Calculated properties

Calculations on trigonal GeReS2Se2 in P3m1, #156 (using the SnReS2Se2 cell parameters) with rev-vdW-DF2 yield a net magnetization of 0.1 Bohr magnetons per atom. With PET-OMat-S (machine-learned potential), we obtain for rhombohedral YAlO3 (yttrium monoaluminate) in R-3c, #167 (under uniaxial strain of -1.2% in the [0001] direction) a volume of 10 Å^3/atom. In experiments on unstrained YAlO3 (P63/mmc), the volume is 12.34 Å³/atom (diffraction). Calculations on rhombohedral Li3ZnSn in R3m, #160 (under uniaxial strain of +2.4% in the [0001] direction) with GGA-PBEsol yield a near-Fermi-level density of states (DOS, window half-width ≈ 0.2 eV) of 0.216 states/eV per atom. With GGA-PBE, we obtain for hexagonal BaSrV2O6 in P-6m2, #187 a D_calc of 5.209 g/cm³, an average nearest-neighbor distance of 2.126 Å, a lattice parameter along the a axis of 5.734 Å, a c lattice constant of 4.734 Å and a Sr-site bond length averaged over the 12 nearest neighbours of 2.912 Å. With GGA-PBE, we obtain for NbRuNiSi2 in I-4m2 a near-Fermi-level density of states (DOS, window half-width ≈ 0.2 eV) of 0.567 states/eV per atom, a Drude plasma energy ħω_p averaged over directions of 3.997 eV, a Drude ħω_p (ab-plane component) of 3.516 eV, an intraband plasma energy for polarisation parallel to the c axis of 4.818 eV, a direction-averaged ρλ of 12.04 10⁻¹⁶ Ω m² and a product of resistivity and electron mean free path in the ab plane of 16.04 10⁻¹⁶ Ω m². With GGA-PBE, we obtain for trigonal YbReMnSb2 in P3m1, #156 (P = 1 GPa) a relative volume variation of -1.338 %. Calculations on zinc blende magnesium telluride with PBE+D3(BJ) (remark: without LO-TO splitting) yield a maximum zone-center phonon frequency (no LO-TO splitting) of 247 1/cm. Experiment gives MgTe (phase not stated) a zone-centre TO phonon of 235 cm⁻¹ (300 K, Raman spectroscopy). With PBE+U, we obtain for orthorhombic TlFeTiO4 in Pnma, #62 a formation enthalpy of -2.2 eV/atom. Calculations on rhombohedral Sc5In2N7 in R-3m, #166 with MACE-MPA-0 (machine-learned potential) yield a B_0 of 179 GPa. Calculations on rhombohedral Li2TaNbO6 in R3, #146 with GGA-PBE yield a lattice parameter along the a axis of 5.250 Å, a c lattice constant of 14.47 Å, a D_calc of 5.534 g/cm³, an average nearest-neighbor distance of 1.959 Å, a shortest center-to-vertex distance in the Nb coordination polyhedron of 1.901 Å and a largest Nb–ligand distance in the first coordination shell of 2.139 Å. Calculations on rhombohedral Sn3PtS8 in R-3m, #166 (+1.6% (0001) biaxial strain) with GGA-PBEsol yield a volume of 23 Å^3/atom. Calculations on SnGeSiN4 in I212121 with TASK (remark: doubtful) yield a hole effective mass (harmonic mean over directions) of 2.132 mₑ.